DFT results

| compound | symmetry | system | observed | functional | remark | result |
|---|---|---|---|---|---|---|
| In<sub>2</sub>AgAu<sub>6</sub>Pd | P3m1, No. 156 | - | - | PBE | - | volume 21 Å3/atom |
| TlCo<sub>3</sub>O<sub>4</sub> | I4/m, No. 87 | - | - | r2SCAN | - | total magnetic moment per atom 0.0 μ_B/atom |
| MgZnTe2 | P3m1 | -0.8% biaxial strain in the (0001) plane | - | CHGNet 0.3.0 (machine-learned potential) | - | strain energy E<sub>s</sub> 0.514 meV/atom; average in-plane stress (tensile positive) -0.321 GPa |
| LaAs3O8 | Cm | - | - | LAK | doubtful | hole conductivity effective mass (directional harmonic mean) 3.567 m0 |
| NbTi<sub>2</sub>N<sub>3</sub> | I4/mmm, No. 139 | +2.4% biaxial strain in the (001) plane | - | PBEsol | - | ε<sub>zz</sub> (z normal to the (001) plane) -0.918 % |
| monoclinic MnSb<sub>2</sub>S<sub>4</sub> | - | - | - | rev-vdW-DF2 | - | highest spin magnetic moment among all atomic sites 4.191 Bohr magnetons |
| Ge3Hf3N8 | R-3m | - | - | PBEsol | - | lowest ω<sub>opt</sub>(Γ) (< 0 if imaginary) 28.80 cm-1 |
| InAs | - | +1% uniaxial strain along [111] | unstrained InAs (F-43m): highest zone-centre phonon 214.8 cm⁻¹ | GFN1-xTB (tight binding) | without LO-TO splitting | maximum zone-center phonon frequency (no LO-TO splitting) 227 cm-1 |
| ordered Si<sub>0.5</sub>Ge<sub>0.5</sub> | P-3m1, No. 164 | - | Si0.5Ge0.5 (diamond-type random alloy, Fd-3m): highest zone-centre phonon 490 cm⁻¹ (film, 300 K, Raman scattering) | PET-MAD-S 1.6 (machine-learned potential) | without LO-TO splitting | maximum zone-center phonon frequency (no LO-TO splitting) 485 cm-1 |
| CrNaSe<sub>2</sub> | R-3m, No. 166 | +3% biaxial strain in the (0001) plane | unstrained CrNaSe2 (R-3m): ordered moment 2.36 μB (for Cr, powder neutron diffraction) | HSE06 | - | highest spin magnetic moment among all atomic sites 3.308 Bohr magnetons |
| TaW<sub>2</sub>TiSi<sub>4</sub> | Pmm2, No. 25 | - | - | MS2 | doubtful: it includes the strain energy of another functional's geometry | E<sub>form</sub> -0.1 eV per atom |
| Rb2Pd3Se4 | Fddd | -1.5% biaxial strain in the (001) plane | - | PBEsol | - | calculated VBM–CBM gap 0.8 eV |
| Ca2SbPO6 | Fm-3m | at 4 GPa | - | MACE-MPA-0 (machine-learned potential) | - | lowest ω<sub>opt</sub>(Γ) (< 0 if imaginary) -220.6 cm-1 |
| ordered SnS<sub>0.5</sub>Se<sub>1.5</sub> | - | two-dimensional crystal | - | PBE | - | a-axis lattice constant 3.829 angstrom; b 13.23 angstrom; nearest-neighbor distance averaged over all atoms 2.673 angstrom; geometric thickness (center to center of the outermost atoms) 3.366 angstrom |
| CdCl<sub>2</sub> | P-4m2, No. 115 | - | CdCl2 (R-3m): formation enthalpy -391.5 kJ/mol (298 K) | PBE+D3 | doubtful: it includes the strain energy of another functional's geometry | E<sub>form</sub> -1.1 eV per atom |
| PtVTe<sub>4</sub> | P2/m, No. 10 | at 6 GPa | - | SCAN | - | DOS within ~0.2 eV of E<sub>F</sub> 0.377 states/eV per atom; DOS spin polarization near E<sub>F</sub> 18.19 %; highest spin magnetic moment among all atomic sites 1.887 Bohr magnetons |
| Bi<sub>2</sub>LaLi | P4/nmm, No. 129 | - | - | PBE | doubtful | DOS within ~0.2 eV of E<sub>F</sub> 0.330 states/eV per atom |
| BiAuTe<sub>2</sub> | P3m1, No. 156 | - | - | PBEsol | - | DOS within ~0.2 eV of E<sub>F</sub> 0.292 states/eV per atom; average electron speed at the Fermi level 4.635 10⁵ m/s |
| Sn<sub>8</sub>AuNi | C222, No. 21 | -1.5% uniaxial strain along [010] | - | PBEsol | - | largest Ni–ligand distance in the first coordination shell 2.700 angstrom; average lateral strain 0.364 % |
| MgCaSi | Pnma, No. 62 | - | band gap 0.26 eV (photoemission) | r2SCAN | - | calculated direct gap E<sub>g</sub>,dir 0.169 eV |
| VNb<sub>3</sub>Se<sub>4</sub>Te<sub>4</sub> | P3m1, No. 156 | +2% biaxial strain in the (10-10) plane | - | PBE | - | total magnetic moment per atom 0.1 μ_B/atom |
| alpha-SnO | P4/nmm | - | band gap 0.7 eV (indirect, approximate) | r2SCAN+rVV10 | - | calculated VBM–CBM gap 0.2 eV |
| PtFe<sub>2</sub>Ru | P4/mmm, No. 123 | - | - | MACE-MPA-0 (machine-learned potential) | not the ground state | E<sub>form</sub> 0.1 eV per atom |
| Mn<sub>2</sub>BaAs<sub>2</sub> | I4/mmm, No. 139 | at 20 GPa | - | PBE | - | total magnetic moment per atom 0.7 μ_B/atom |